{"compound": "Zr3CN", "space_group": "R3m", "method": "r²SCAN+D3(BJ)-ATM", "resistivity times mean free path, ρλ (along c) [10⁻¹⁶ Ω m²]": 17.49}
{"compound": "CsCl-type MgTl", "method": "PBEsol", "density of states within about 0.2 eV of the Fermi level [states/eV per atom]": 0.378, "mean Fermi velocity [10⁵ m/s]": 13.18, "shear modulus (Hill average) [GPa]": 5.94, "Young's modulus (Hill average) [GPa]": 16.98, "elastic constant C11 [GPa]": 43.27, "elastic constant C12 [GPa]": 37.41}
{"compound": "tetragonal TiNbCAs", "space_group": "P4/mmm", "method": "r²SCAN+D3(BJ)", "density of states within about 0.2 eV of the Fermi level [states/eV per atom]": 0.528, "mean Fermi velocity [10⁵ m/s]": 5.674, "shear modulus (Hill average) [GPa]": 114.6, "Young's modulus (Hill average) [GPa]": 287.3, "elastic constant C11 [GPa]": 359.5, "elastic constant C12 [GPa]": 163.5}
{"compound": "Li2CN2", "space_group": "I4/mmm", "system": "+5.4% shear strain between [100] and [001]", "method": "WC", "energy relative to the unstrained cell [meV/atom]": 0.675, "shear stress [GPa]": 0.340}
{"compound": "NbGa3", "space_group": "I4/mmm", "system": "+1.5% biaxial strain in the (001) plane", "method": "r²SCAN", "density of states within about 0.2 eV of the Fermi level [states/eV per atom]": 0.139, "Drude plasma energy (mean over directions) [eV]": 2.119, "Drude plasma energy (in the basal plane) [eV]": 2.103, "Drude plasma energy (along c) [eV]": 2.150, "resistivity times mean free path, ρλ (mean over directions) [10⁻¹⁶ Ω m²]": 52.22, "resistivity times mean free path, ρλ (in the basal plane) [10⁻¹⁶ Ω m²]": 57.87}
{"compound": "trigonal MgZn2O3", "space_group": "P3m1", "system": "+1% [0001] uniaxial strain", "method": "PBE+U", "volume [Å³/atom]": 11.6}
{"compound": "Al2PSb", "space_group": "P-4m2", "system": "at 4 GPa", "method": "PBE", "theoretical smallest direct gap [eV]": 0.609}
{"compound": "famatinite Cu3SbS4", "space_group": "I-42m", "system": "[110], [001] shear strain component = +0.75%", "method": "PBEsol", "remark": "doubtful", "electron-phonon coupling constant λ": 0.258, "electrons' mean free path at 300 K [nm]": 6.657}
{"compound": "tetragonal ordered Cs0.5Na0.5I", "space_group": "P4/mmm", "method": "LDA", "theoretical band gap [eV]": 2.85}
{"compound": "cubic Mo (molybdenum)", "space_group": "Im-3m", "system": "pressurized to 7.5 GPa", "experiment": "Mo (Im-3m): product of resistivity and mean free path 6.2 10⁻¹⁶ Ω m² (film, 295 K, by Fuchs' model, Fuchs-Sondheimer fit of resistivity against thickness); Mo (Im-3m) at ambient pressure: plasma energy 7.2 eV (295 K, Drude fit)", "method": "PBEsol", "density of states within about 0.2 eV of the Fermi level [states/eV per atom]": 0.613, "mean Fermi velocity [10⁵ m/s]": 8.180, "Drude plasma energy (mean over directions) [eV]": 9.124, "resistivity times mean free path, ρλ (mean over directions) [10⁻¹⁶ Ω m²]": 5.643}
{"compound": "fluorite-type lutetium dihydride", "method": "PBE+D3(BJ)", "density of states within about 0.2 eV of the Fermi level [states/eV per atom]": 0.192, "mean Fermi velocity [10⁵ m/s]": 7.216, "shear modulus (Hill average) [GPa]": 64.31, "Young's modulus (Hill average) [GPa]": 158.0, "elastic constant C11 [GPa]": 157.1, "elastic constant C12 [GPa]": 67.07}
{"compound": "hexagonal TiB2 (titanium diboride)", "space_group": "P6/mmm", "system": "lattice fixed to that of ZrB2", "experiment": "unstrained TiB2 (P6/mmm): band gap 0 eV (a metal, no gap)", "method": "PBE+SOC", "theoretical band gap [eV]": 0.00}
{"compound": "cubic YAuPb", "space_group": "F-43m", "experiment": "volume 25.39 Å³/atom (diffraction)", "method": "LDA", "volume [Å³/atom]": 24.7}
{"compound": "cubic cadmium monosulfide", "space_group": "F-43m", "system": "+2.25% biaxial strain in (110), no Poisson relaxation", "experiment": "unstrained CdS (cubic, F-43m): band gap 2.41 eV", "method": "PBE", "theoretical smallest direct gap [eV]": 1.014}
{"compound": "rock salt barium monosulfide", "space_group": "Fm-3m", "system": "(001) plane strained biaxially by +2%", "experiment": "unstrained BaS (NaCl structure, Fm-3m): smallest direct gap 3.94 eV (2 K, at X)", "method": "GLLB-SC", "theoretical smallest direct gap [eV]": 4.486}
{"compound": "hexagonal ordered Ta0.5Nb0.5N", "space_group": "P-6m2", "method": "r²SCAN", "formation energy [eV/atom]": -1.34}